DFT results

Crystal; Space group; System; Method; Result; experiment
alpha-platinum dioxide; #186; +2% biaxial strain in the (0001) plane, other dimensions held; GW (G0W0 from r2SCAN); theoretical band gap 2.53 eV; PtO2 (P-3m1): band gap = 1.8 eV (nanostructure, quoted from Jin et al.)
CdI2-type silicon disulfide; #164; +1.5% biaxial strain in the (0001) plane; HSE06+D3; theoretical band gap 2.31 eV; -
InAl2PAs2; I-4m2; -3% uniaxial strain along [110], other dimensions held; M05; theoretical smallest direct gap 2.980 eV; -
magnesium selenide (MgSe); #136; -; optB88-vdW; volume 28.3 Å³/atom; -